Task: estimate the revTPSS result for O₈TaTiV₂ (Pm) (on the lattice of TiNb2TaO8).
Answer: net magnetization 0.25 μ_B/atom

Task: estimate the GGA-PBE result for Fe7Ni (Im-3m).
Answer: net magnetization 2.26 μ_B/atom

Q: What does vdW-DF give for AuMn (Pm3̄m) (+1% uniaxial strain along [001], other dimensions held)?
A: The net magnetization is 0.00 μ_B/atom.

Task: estimate the LDA result for Cu₃MgO₄ (P4̄3m) (at 8 GPa).
Answer: net magnetization 0.00 μ_B/atom

Task: estimate the GGA-PBEsol result for O₄TaV (P4̄2₁m).
Answer: net magnetization 0.33 μ_B/atom

Task: estimate the revPBE result for C15 Fe₂Zr.
Answer: net magnetization 1.06 μ_B/atom
In the lab, it shows a net moment of 1.15 μB/atom (at 4.2 K, from the saturation magnetisation, on a single crystal).

Task: estimate the GGA-PBE result for CoFe₂Ni₅ (Pmmm).
Answer: net magnetization 1.28 μ_B/atom

Task: estimate the r²SCAN result for Fe₂NiRu (P4/mmm).
Answer: net magnetization 1.87 μ_B/atom

Q: What does GGA-PBEsol give for Co7Ni (Pmm2) (+1.5% biaxial strain in the (001) plane)?
A: The net magnetization is 1.48 μ_B/atom.

Q: What does LDA (VWN) give for bcc cobalt metal?
A: The net magnetization is 1.69 μ_B/atom.
In experiments on it, the saturation moment per atom is 1.41 μB (bcc).

Q: What does LDA give for SrCo2P2 (I4/mmm)?
A: The net magnetization is 0.04 μ_B/atom.

Task: estimate the r²SCAN result for GaIMnTe₂ (P2/m).
Answer: net magnetization 0.00 μ_B/atom

Task: estimate the rVV10 result for Co₂InNi (I4/mmm).
Answer: net magnetization 0.80 μ_B/atom

Q: What does GGA-PBEsol give for Ga₂InMn₃Ni₆ (P3̄m1) (-2.4% biaxial strain in the (0001) plane)?
A: The net magnetization is 1.01 μ_B/atom.

Q: What does GGA-PBEsol give for manganese aluminum oxide spinel (-2.4% biaxial strain in the (001) plane, other dimensions held)?
A: The net magnetization is 0.00 μ_B/atom.

Task: estimate the LDA result for a sheet of VOCl.
Answer: net magnetization 0.67 μ_B/atom

Task: estimate the GGA-PBEsol result for Al₂CoIr (P4/mmm) (+3.6% uniaxial strain along [001], other dimensions held).
Answer: net magnetization 0.06 μ_B/atom

Q: What does HSE06 give for AlCr₂CuSe₆ (R3)?
A: The net magnetization is 0.46 μ_B/atom.

Task: estimate the GGA-PBE result for CoSn₃Y₅ (P6₃/mcm).
Answer: net magnetization 0.03 μ_B/atom

Task: estimate the GGA-PBE result for NbO₈TaV₂ (Imm2) (-0.8% uniaxial strain along [010]).
Answer: net magnetization 0.33 μ_B/atom

Task: estimate the PBE+U result for hexagonal CsMnF3 (P63/mmc).
Answer: net magnetization 0.00 μ_B/atom

Task: estimate the r²SCAN result for NiO₈P₂Sr₂ (C2/m).
Answer: net magnetization 0.00 μ_B/atom

Task: estimate the LDA result for CuMg₂O₄Zn (Amm2).
Answer: net magnetization 0.12 μ_B/atom

Q: What does GGA-PBE give for CoMoZn₂ (P4/mmm) (+4.5% shear strain between [001] and [110])?
A: The net magnetization is 0.43 μ_B/atom.